{"formula": "C₁₄H₂₄N₆Rb₂", "sg": "P1̄, #2", "xc": "r²SCAN+rVV10", "bulk elastic modulus [GPa]": 16}
{"formula": "BaZnAs2O7", "sg": "P21/c", "xc": "r²SCAN", "bulk elastic modulus [GPa]": 59}
{"formula": "YFeNi4", "sg": "Cmmm", "xc": "r²SCAN", "bulk elastic modulus [GPa]": 155}
{"formula": "strontium lanthanum platinum arsenide SrLaPt₂As₂", "sg": "P3̄m1, #164", "xc": "r²SCAN", "bulk elastic modulus [GPa]": 92}
{"formula": "Ta10Ga6C", "sg": "P-31m", "xc": "r²SCAN", "bulk elastic modulus [GPa]": 206}
{"formula": "yttrium iron boride Y₄Fe₃B₆", "sg": "C2/m, #12", "xc": "r²SCAN", "bulk elastic modulus [GPa]": 103}
{"formula": "scandium titanium antimonide ScTi₂Sb", "sg": "Cmcm, #63", "xc": "r²SCAN", "bulk elastic modulus [GPa]": 97}
{"formula": "Cu₂Au₃Zn₄ intermetallic", "sg": "C2/m, #12", "xc": "r²SCAN", "bulk elastic modulus [GPa]": 135}
{"formula": "ZrTa₂Nb₂ intermetallic", "sg": "R3̄m, #166", "xc": "r²SCAN", "bulk elastic modulus [GPa]": 160}
{"formula": "scandium platinum gallium germanide Sc₃PtGa₃Ge₂", "sg": "P6̄2m, #189", "xc": "r²SCAN", "bulk elastic modulus [GPa]": 106}
{"formula": "yttrium copper manganese telluride YCuMnTe₃", "sg": "Cmcm, #63", "xc": "r²SCAN+rVV10", "bulk elastic modulus [GPa]": 25}
{"formula": "Sr₂AlCO₃F₅", "sg": "P2₁/c, #14", "xc": "r²SCAN", "bulk elastic modulus [GPa]": 67}
{"formula": "tungsten rhodium iridium boride W₂RhIr₂B₅", "sg": "Imm2, #44", "xc": "r²SCAN", "bulk elastic modulus [GPa]": 311}
{"formula": "La2Pd6In", "sg": "P-3m1", "xc": "r²SCAN", "bulk elastic modulus [GPa]": 105}
{"formula": "gadolinium indium nitride Gd₃InN", "sg": "Pm3̄m, #221", "xc": "r²SCAN", "bulk elastic modulus [GPa]": 86}
{"formula": "vanadium oxide VO₂", "sg": "Cc, #9", "xc": "r²SCAN+U", "bulk elastic modulus [GPa]": 114, "expt.": "VO2 (monoclinic M1, P21/c): bulk modulus 194 GPa (single crystal, 300 K, single-crystal XRD equation of state)"}
{"formula": "Sr₅InGa₅ intermetallic", "sg": "P6̄m2, #187", "xc": "r²SCAN", "bulk elastic modulus [GPa]": 36}
{"formula": "gallium vanadium oxide GaV₃O₈", "sg": "Cm, #8", "xc": "r²SCAN+U", "bulk elastic modulus [GPa]": 149}
{"formula": "copper manganese indium sulfide Cu₂MnInS₄", "sg": "I4̄2m, #121", "xc": "r²SCAN", "bulk elastic modulus [GPa]": 72}
{"formula": "calcium yttrium copper telluride CaYCuTe₃", "sg": "P2₁/m, #11", "xc": "r²SCAN+rVV10", "bulk elastic modulus [GPa]": 42}
{"formula": "antifluorite IrK₂Br₆", "xc": "r²SCAN+rVV10", "bulk elastic modulus [GPa]": 21}
{"formula": "SmNiIn", "sg": "P-62m", "xc": "r²SCAN", "bulk elastic modulus [GPa]": 88}
{"formula": "SrAu4Si2", "sg": "Cmmm", "xc": "r²SCAN", "bulk elastic modulus [GPa]": 96}
{"formula": "barium lanthanum telluride BaLa₄Te₅", "sg": "C2/m, #12", "xc": "r²SCAN+rVV10", "bulk elastic modulus [GPa]": 54}
{"formula": "NiFe2S4", "sg": "Fd-3m", "xc": "r²SCAN", "bulk elastic modulus [GPa]": 108}
{"formula": "zinc-blende InAs", "sg": "F-43m", "xc": "r²SCAN+rVV10", "bulk elastic modulus [GPa]": 60, "expt.": "bulk modulus 57.9 GPa (zincblende)"}
{"formula": "yttrium gallium sulfide Y₆GaS₅", "sg": "C2/m, #12", "xc": "r²SCAN", "bulk elastic modulus [GPa]": 87}
{"formula": "BaPtGa₂ intermetallic", "sg": "Cmcm, #63", "xc": "r²SCAN", "bulk elastic modulus [GPa]": 64}
{"formula": "Zr₆MnGa₂ intermetallic", "sg": "P6̄2m, #189", "xc": "r²SCAN", "bulk elastic modulus [GPa]": 98}
{"formula": "yttrium platinum antimonide Y₅PtSb₂", "sg": "Pnma, #62", "xc": "r²SCAN+rVV10", "bulk elastic modulus [GPa]": 69}
{"formula": "LaRhS3", "sg": "Pnma", "xc": "r²SCAN", "bulk elastic modulus [GPa]": 100}
{"formula": "NiAl₁₄ intermetallic", "sg": "P4₂/mnm, #136", "xc": "r²SCAN", "bulk elastic modulus [GPa]": 96}